Computed values

lithium aluminum telluride (space group I-42d), substitutional zinc impurity at the aluminum site, 1 in 10; MACE-MPA-0 (machine-learned potential); substitution energy 0.60 eV
ordered Hg0.75Zn0.125Cd0.125Te (space group P1); Stillinger-Weber (force field); shear modulus (Hill average) 15.84 GPa; Young's modulus (Hill average) 42.41 GPa; highest zone-centre vibration of the computed cell 247.2 cm⁻¹; energy of mixing from Hg3ZnTe4 and Hg3CdTe4 in the Pc structure 0.482 meV/atom; Poisson's ratio (Hill average) 0.338; longitudinal speed of sound in a polycrystal 2.932 km/s
magnesium cadmium zinc oxide (Mg3CdZn3O7) (space group Cm), neutral magnesium vacancy (site 3 of 3), 28-atom cell; r²SCAN; mean outward shift of the defect site's first shell of neighbours 0.343 Å; largest shift of a host atom 0.386 Å
CuAgB2F10 (space group P4); r²SCAN; volume 11.7 Å³ per atom
hafnium vanadium nitride (Hf2VN3) (space group P-3m1), substitutional titanium impurity at the vanadium site, 1 in 4; PBEsol+DMFT; largest lasting moment of a d shell in the paramagnet 1.425 μB; largest instantaneous moment of a d shell 2.169 μB
palladium gold tin antimonide (PdAuSnSb) (space group P3m1), (11-20) surface, 6.3 Å film; HSE06; density of states within about 0.2 eV of the Fermi level 0.492 states/eV per atom
titanium molybdenum nitride (Ti3MoN2) (space group C2/m); PBEsol; elastic Debye temperature 565.1 K
palmierite-type strontium orthovanadate; PBEsol; volume 13.8 Å³ per atom; vs expt.: volume 14.10 Å³/atom (diffraction)